HfZrTa2Si2 (space group Cm) by PET-MAD-S 1.6 (machine-learned potential) => mean atomic volume 17.3 A^3/atom
CoNiHg2 (space group P4/mmm) by PBEsol (remark: not the ground state; doubtful: it relaxed to a cell whose proportions differ from the given one's by over 8%) => heat of formation 0.28 eV atom⁻¹
BaZn2GeSi (space group I4mm) by SevenNet-0 (machine-learned potential) (remark: without LO-TO splitting) => highest optical phonon frequency at Γ 216 1/cm
trigonal TlGeSbBr6 (space group P312) by vdW-DF2 (remark: doubtful: it relaxed to a cell whose proportions differ from the given one's by over 8%) => lowest Γ-point phonon frequency excluding acoustic modes (imaginary reported as negative) -25.36 1/cm
monoclinic AlIn3P2Sb2 (space group Pm) by MACE-MPA-0 (machine-learned potential) => heat of formation -0.21 eV atom⁻¹
CaInSCl (space group R3m) by optPBE-vdW => effective mass of electrons 1.10 mₑ
orthorhombic B4PAsSb2 (space group Pmm2), at 4 GPa by PBEsol (remark: without LO-TO splitting) => highest optical phonon frequency at Γ 720 1/cm
CaGeN (space group P4/nmm), +3% uniaxial strain along [001] by r2SCAN (remark: without LO-TO splitting) => highest optical phonon frequency at Γ 700 1/cm
Ba2CrNbO6 (space group Fm-3m) by PBEsol (remark: not the ground state) => net magnetic moment μ 0.30 μB/atom
trigonal Al2Ga3TlAs6 (space group P3m1), lattice fixed to that of TlGa3Al2P6 by SevenNet-0 (machine-learned potential) (remark: without LO-TO splitting) => highest optical phonon frequency at Γ 358 1/cm
monoclinic MoWTaAg (space group Pm) by r2SCAN => average nearest-neighbor distance at the 14-coordinate Ag site 2.991 Å
tetragonal Au2WTi3 (space group P4/mmm) by PBEsol (remark: doubtful) => maximum spin magnetic moment on a single atom 0.627 Bohr magnetons
orthorhombic Ta2AlLuO8 (space group Cmmm) by r2SCAN+rVV10 => heat of formation -3.33 eV atom⁻¹
tetragonal BiTi2 (space group I4/mmm) by PET-OMat-S (machine-learned potential) => mean atomic volume 20.7 A^3/atom
CdSe (space group P42/mnm), +1.2% shear strain between [110] and [001] by r2SCAN => lowest Γ-point phonon frequency excluding acoustic modes (imaginary reported as negative) 11.38 1/cm
cubic Sn2V6O (space group Fm-3m) by SG4 => density of states within about 0.2 eV of the Fermi energy 1.489 states/eV per atom
LiNbCu4 (space group F-43m) by PBEsol => lowest Γ-point phonon frequency excluding acoustic modes (imaginary reported as negative) 89.57 1/cm
cubic SrZrF6 (strontium hexafluorozirconate) (space group Fm-3m) by HSE06 (remark: doubtful) => harmonic mean of the directional hole effective masses 5.963 mₑ
orthorhombic SnZn2Cs4Si (space group Amm2) by AM05 => mean atomic volume 40.2 A^3/atom
SrAl2C2 (space group P-3m1) by MN12-SX => theoretical E_gap 1.16 eV
triclinic NbS2F2 (space group P-1), at 4 GPa by HSE06+D3(BJ) (remark: without LO-TO splitting) => highest optical phonon frequency at Γ 623 1/cm
tetragonal InPdTi2 (space group P4/mmm) by AM05 => mean atomic volume 16.6 A^3/atom
monoclinic KCsH2S2 (space group Pm), under biaxial strain of -1% in the (100) plane by r2SCAN => mean atomic volume 27.5 A^3/atom
orthorhombic MgTe (magnesium telluride) (space group Cmc21) by AM05 => mean atomic volume 33.8 A^3/atom [expt.: MgTe (P63mc): volume 32.42 Å³/atom (diffraction)]
Mg3CuNi2In3 (space group P-62m) by PBEsol => C33 89.54 GPa, C44 47.34 GPa, isotropic Poisson ratio (VRH) 0.313, aggregate compressional wave velocity VP 4.420 km/s, polycrystalline shear wave velocity 2.304 km/s, Debye temperature (elastic) 300.0 K
rhombohedral Al4CuIr (space group R-3m) by PBEsol (remark: without LO-TO splitting) => highest optical phonon frequency at Γ 317 1/cm
cubic ScSrBaSbO6 (space group F-43m) by vdW-DF3-opt1 => polycrystalline shear wave velocity 4.057 km/s, Debye temperature (elastic) 562.4 K
rhombohedral Hg2Cd3S5 (space group R3m), -3% [0001] uniaxial strain, lateral dimensions fixed by r2SCAN => lowest Γ-point phonon frequency excluding acoustic modes (imaginary reported as negative) 17.09 1/cm
Hf2ZnGa (space group P4/mmm) by rev-vdW-DF2 (remark: doubtful: it includes the strain energy of another functional's geometry) => heat of formation -0.31 eV atom⁻¹
tetragonal B7N5P2 (space group I-4m2), at 10 GPa by GFN1-xTB (tight binding) => mean atomic volume 7.3 A^3/atom
orthorhombic Co4Ca2B4ON (space group Cmmm), [100] axis strained uniaxially by -2.4% by r2SCAN => longest center-to-vertex distance in the O coordination polyhedron 1.567 Å, average transverse strain 0.507 %
cubic InAuIrHf (space group F-43m) by PET-OMAD-S (machine-learned potential) => heat of formation -0.44 eV atom⁻¹